Simulation summary

Compound, Space group, System, experimental value, Functional, VBM depth below vacuum [eV]
Al2In3P4As, C2, "(100) surface, 9.1 Å thick layer", -, HSE06, 4.86
ZnCd3S3Se, Cm, "(010) surface, 6.1 Å thick layer", -, r²SCAN+D3(BJ), 6.24
stannic oxide, Pnma, "(001) surface, 16.9 Å thick layer", "SnO2 (rutile, P42/mnm): ionisation energy = 8.5 eV", PBEsol+D3, 8.08
germanium, P42/mnm, "(100) surface, 11.2 Å film with H-terminated surfaces", -, PBEsol, 5.04